The (001) surface of NaBiSe2 (space group Fd-3m) (9.1 Å film) was studied in MACE-MPA-0 (machine-learned potential), where its surface energy σ equals 0.24 J m-2.
ordered In0.4Ga0.6P (space group R3m) was studied in PET-OMAD-S+D3(BJ) (machine-learned potential) (remark: without LO-TO splitting), where its maximum zone-center phonon frequency (no LO-TO splitting) equals 378 cm-1.
ordered Hf0.5Zr0.5C(10-10) surface (space group R-3m) (film 5.7 angstroms in thickness) was studied in DFT (PBE), where its density of states within about 0.2 eV of the Fermi energy equals 0.614 states/eV per atom.
Within RPBE, MoTiC2(11-20) surface (space group P-6m2) (film 3.6 angstroms in thickness) is found to have an electron work function of 3.60 eV.
rock salt zirconium nitride(110) surface (film 6.5 angstroms in thickness) was studied in DFT (PBEsol), where its electron work function equals 2.54 eV. In the lab, ZrN (Fm-3m) shows a work function of 3.9 eV.
In2PBr (space group Pmn21) was studied in DFT (LDA), where its formation enthalpy equals -0.39 eV/atom.
The neutral O(i) defect in ordered Ge0.2Si0.8 (space group C2) (simulation box of 30 atoms) was studied in PBE0@PBE, where its calculated widest band gap in the vicinity of the Fermi level equals 1.806 eV and its calculated HOMO-LUMO energy gap ΔEHL equals 1.806 eV. Experiment gives Ge0.2Si0.8 (alloy, amorphous) an optical gap of 1.62 eV (film, hydrogenated (a-Si1-xGex:H), glow discharge).
Within r²SCAN+rVV10, a neutral Si-on-Ta antisite in Ta2NbSi6 (space group C222) (36-atom cell) is found to have a density of states within about 0.4 eV of the Fermi energy of 0.303 states/eV per atom.
A two-dimensional structure of ZrSn3Se8 (space group P-3m1) (1 ML) was studied in revTPSS, where its directional harmonic mean hole mass ⟨1/mh*⟩⁻¹ equals 0.357 m₀.
PtNiSi2 (space group Pmn21) was studied in DFT (PBEsol), where its a equals 3.486 Å, its b-axis length equals 5.345 Å, its length of lattice vector c equals 5.773 Å, its ρ equals 9.569 g/cm3, its mean distance to the closest neighbouring atom equals 2.345 Å and its minimum atomic pair distance r_min equals 2.342 Å.
The (0001) surface of corundum-type V2O3 (space group R-3c) (9.6 Å film) was studied in DFT (PBE), where its electron work function equals 3.27 eV. When V2O3 (R-3c) is measured, the work function is 4.9 eV (photoemission spectroscopy).
MoGe(001) surface (space group P213) (film 10.0 angstroms in thickness) was studied in DFT (PBE), where its surface energy σ equals 1.69 J m-2.
monoclinic hafnium oxide(010) surface (space group P21/c) (film 10.4 angstroms in thickness) was studied in PBE0@PBE, where its calculated bandgap energy equals 4.04 eV. When bulk HfO2 (P21/c) is measured, the band gap is 5.9 eV.
Within DFT (r2SCAN), Ni2CuSn (space group Ama2) (remark: doubtful: it includes the strain energy of another functional's geometry) is found to have a formation enthalpy of -0.08 eV/atom.
ordered Si0.5Sn0.5 (space group Cm) was studied in DFT (PBE), where its atomic volume equals 28.2 Å^3/atom.
A (11-20) slab of palladium(II) selenide (PdSe) (space group P63/mmc) (film 5.7 angstroms in thickness) was studied in DFT (LDA), where its calculated bandgap energy equals 0.00 eV. Experimentally, bulk PdSe (P42/m) has a band gap of 0.2 eV (thermal gap).